Computed values

Calculations on RuSe₄ (space group C2/m) (biaxial ε∥ = +1.5%, (001) plane) with r2SCAN+rVV10 yield a longest Se bond length in the first coordination shell of 2.573 Å and an ε⊥ (normal to the (001) plane) of -1.093 %. Calculations on Ga2BiSb (space group Pmm2) with PET-MAD-S 1.6 (machine-learned potential) yield a heat of formation of -0.13 eV per atom. Calculations on Nb2MoCo (space group P4/mmm) with DFT (PBEsol) yield a heat of formation of -0.06 eV per atom. With HSE06 hybrid DFT, we obtain for CuCd2AlTe4 (space group I-42m) a mean atomic volume of 31.4 A^3/atom. With DFT-LDA, we obtain for Fe3GaCd2 (space group P4/mmm) (on the lattice of Fe3GaAl2) (remark: doubtful) a net magnetic moment μ of 0.66 Bohr magnetons per atom. With r2SCAN meta-GGA, we obtain for RuPt₄NiGe₄ (space group Amm2) a Debye temperature (elastic) of 285.6 K. Calculations on SrY₂S₃ (space group P3̄m1) (initial structure: P3̄m1, variant 2) with rSCAN (remark: doubtful: it includes the strain energy of another functional's geometry) yield a heat of formation of -2.33 eV per atom. Calculations on ScKS₂O₈ (space group C2/m) (using the ScAgS₂O₈ cell parameters) with PBEsol+U yield a calculated smallest direct gap of 4.343 eV. Calculations on C₅H₁₃Cl₃N₂Mg (space group P2₁) with rVV10 yield a calculated smallest direct gap of 5.349 eV. With DFT (PBEsol), we obtain for SbNbO₄ (space group C2/c) an onset energy of strong light absorption (abs. coeff. 10/μm) of 2.222 eV, a reflectance (589 nm) of 31.60 %, a 589 nm refractive index of 3.558, an extinction coefficient at 589 nm of 0.181, a 193 nm refractive index of 1.996 and an extinction coefficient at 193 nm of 1.608. Measurements on SbNbO4 (stibiocolumbite, Pna21) find a refractive index of 2.4588 (single crystal, at 589 nm, greatest principal value). With BLYP, we obtain for PdCu (space group R3̄m) (P = 9 GPa) a mean atomic volume of 13.8 A^3/atom. Experiment gives PdCu (Pm-3m) at ambient pressure a volume of 13.34 Å³/atom (diffraction). With rVV10, we obtain for NbMoWReSe₈ (space group Pmm2) a mean atomic volume of 21.4 A^3/atom. Calculations on CaCuAs (space group I41md) with r2SCAN-L (remark: doubtful: it includes the strain energy of another functional's geometry) yield a heat of formation of -0.83 eV per atom. Calculations on V₆W (space group R3̄) (using the Ta₆W cell parameters) with r2SCAN meta-GGA yield a calculated band gap of 0.00 eV. Calculations on Li₂CdSTe (space group P3m1) with DFT (PBEsol) yield a ρ of 4.380 g/cc, a mean nearest-neighbour (NN) spacing of 2.606 Å, an a of 4.269 Å, a lattice constant c of 6.869 Å and an avg. 1NN shell distance (Li site) of 2.831 Å. With WC, we obtain for ZrV₂N (space group Cmmm) (P = 15 GPa) an electronic DOS in a window of about ±0.2 eV centered on the Fermi energy of 0.920 states/eV per atom and an average electron speed at the Fermi level of 2.284 10⁵ m/s. With r2SCAN+D3(BJ), we obtain for C₃H₆S (space group P2₁/c) a frequency of the lowest Γ-point optical mode (negative values denote imaginary frequencies) of 46.70 cm-1. With revTPSS, we obtain for Sr₃HfSnO₇ (space group I4mm) an electron effective mass of 0.41 m_e. Calculations on Ru₃Ga₂B₂ (space group Cmmm) (using the Ru₃Al₂B₂ cell parameters) with TM yield an electronic DOS in a window of about ±0.2 eV centered on the Fermi energy of 0.465 states/eV per atom. With DFT (PBEsol), we obtain for Pd6AlSn (space group Amm2) a calculated band gap of 0.00 eV. With rev-vdW-DF2, we obtain for KSbCl₄ (space group C2/m) (remark: doubtful) an electron effective mass of 0.80 m_e. With MACE-MPA-0 (machine-learned potential), we obtain for ScAsO₃ (space group R3m) an elastic stiffness constant C44 of 24.01 GPa, a ν (Hill average) of 0.317, a longitudinal wave velocity of the polycrystalline aggregate of 5.858 km s⁻¹, a polycrystalline transverse sound velocity of 3.032 km s⁻¹ and a Debye temperature (elastic) of 408.3 K. With LDA+U, we obtain for C₁₀H₁₀FeN₄O₁₀ (space group P1̄) (P = 1.5 GPa) a highest spin moment of any atom of 3.669 μ_B. With HSE06+D3, we obtain for C6H18SSi2 (space group C2/c) (at 8 GPa) a longest H bond length in the first coordination shell of 1.086 Å and a (V − V0)/V0 of -28.40 %.